Simulation summary

Mo₃Se₂STe₃, free-standing 2D crystal; PBEsol (remark: doubtful); conduction band minimum below the vacuum level 3.41 eV
Y₂TaNbO₈ (#5), neutral Nb on the Y site (site 2 of 2), 24 atoms per supercell; LDA; net spin magnetisation per cell 1.975 Bohr magnetons; largest local spin magnetic moment μ_spin 0.896 Bohr magnetons
Al₅P₃As₂ (100) surface (#44), film thickness 7.9 Å; PBEsol; ionization potential (IP) 5.62 eV
tetragonal WSi2 (I4/mmm), V substituting for W, 20% V; LDA; near-Fermi-level density of states (DOS, window half-width ≈ 0.4 eV) 0.227 states/eV per atom
KZnBi (P4/nmm); PBEsol; unit-cell parameter a 4.705 angstrom; cell parameter along the c axis 8.042 angstrom; crystallographic density Dx 5.848 g/cm3; mean distance to the closest neighbouring atom 3.061 angstrom; shortest interatomic contact 2.846 angstrom
CuAgBr₂ (112̄0) surface (#160), film thickness 6.1 Å; PBE+D3(BJ) (remark: doubtful: it includes the strain energy of another functional's geometry); surface energy 0.15 J/m2
Mn₃AgN (#21); HSE03; largest local spin magnetic moment μ_spin 3.349 Bohr magnetons; vs expt.: Mn3AgN (Pm-3m): ordered moment 3.1 μB (for Mn)
HfZrSn₂O₈ (#25); r2SCAN; V/N 20.5 Å3/atom
Ti₅Nb (010) surface (#8), film thickness 4.3 Å; r2SCAN; work function 3.43 eV
chalcopyrite copper aluminum selenide (110) surface, film thickness 8.0 Å; r²SCAN0; computed bandgap energy 3.34 eV; vs expt.: bulk CuAlSe2 (I-42d): band gap 2.74 eV (single crystal, 77 K, photoreflectance A exciton)
InGaNSb (112̄0) surface (#156), film thickness 5.8 Å; PBE+D4; computed bandgap energy 0.00 eV
BiSb₃Se₃Te₃ (#8); PET-OMAD-S+D3(BJ) (machine-learned potential); bulk elastic modulus 47 GPa